DFT results

SevenNet-0 (machine-learned potential) run on MgYScNi2 [I-4m2] finished: volume per atom = 19.1 Å³ per atom
MS-B86bl run on GaAl3P2Sb2 [P-4m2], uniaxial strain ε = +2% along [001] finished: volume per atom = 25.1 Å³ per atom
PBEsol run on CaSnSSe [Pmm2] finished: volume per atom = 24.6 Å³ per atom
HSE06 run on RhNi2Ag3 [P4/mmm] (remark: doubtful) finished: volume per atom = 15.4 Å³ per atom
BLYP run on V2MoCr [Fm-3m], uniaxial strain ε = -0.75% along [110] finished: volume per atom = 13.9 Å³ per atom
r2SCAN run on Zr3GeO8 [P-43m] finished: volume per atom = 10.8 Å³ per atom; vs experimental value: Zr3GeO8 (I-42m): volume 10.91 Å³/atom (diffraction)
PET-OMat-S (machine-learned potential) run on GaAl5N5Sb [P3m1] finished: volume per atom = 14.0 Å³ per atom
BEEF-vdW run on TiMo3S6Te2 [P3m1] finished: volume per atom = 21.5 Å³ per atom
PET-OMAD-S (machine-learned potential) run on KBSiS4 [I-4] finished: volume per atom = 22.0 Å³ per atom
PBEsol run on AlB2-type scandium diboride, uniaxial strain ε = +3% along [0001] finished: volume per atom = 10.1 Å³ per atom; vs experimental value: unstrained ScB2 (P6/mmm): volume 10.08 Å³/atom (diffraction)
LDA run on CuAt [F-43m] finished: volume per atom = 29.2 Å³ per atom
HSE06 run on Rb2LuBiS4 [P2/m], under 4 GPa pressure finished: volume per atom = 25.6 Å³ per atom
optPBE-vdW run on O1-nickel dioxide, uniaxial strain ε = +1.5% along [1-100] finished: volume per atom = 10.3 Å³ per atom
r2SCAN+SOC run on Al3ZnIn2 [P4/mmm] finished: volume per atom = 19.2 Å³ per atom
PET-MAD-S 1.6 (machine-learned potential) run on CaZnSn [P63mc], at 1 GPa finished: volume per atom = 23.2 Å³ per atom; vs experimental value: CaZnSn (P63mc) at ambient pressure: volume 23.86 Å³/atom (diffraction)
PBEsol run on TiNiAg [I4mm] finished: volume per atom = 14.2 Å³ per atom
PBEsol run on Ti4Si3GeSe4 [I-42m] finished: volume per atom = 15.9 Å³ per atom
PET-OMat-S (machine-learned potential) run on LuTaN2O [Pmc2_1] finished: volume per atom = 12.6 Å³ per atom
HSE12s run on Hf6NiSb2 [P-62m] finished: volume per atom = 20.6 Å³ per atom
vdW-DF3-opt2 run on BSi2As [I-42d], at 1.5 GPa finished: volume per atom = 16.2 Å³ per atom
OFR2 run on CsSrH2F [P4/mmm], (001)-plane biaxial strain: +3% finished: volume per atom = 22.9 Å³ per atom
r2SCAN run on NbAsP [C2/m] finished: volume per atom = 17.2 Å³ per atom
GFN1-xTB (tight binding) run on In5NP4 [R3m], uniaxial strain ε = +1.5% along [0001] finished: volume per atom = 25.0 Å³ per atom
PBEsol run on ZrRuIrAl [F-43m] finished: volume per atom = 15.3 Å³ per atom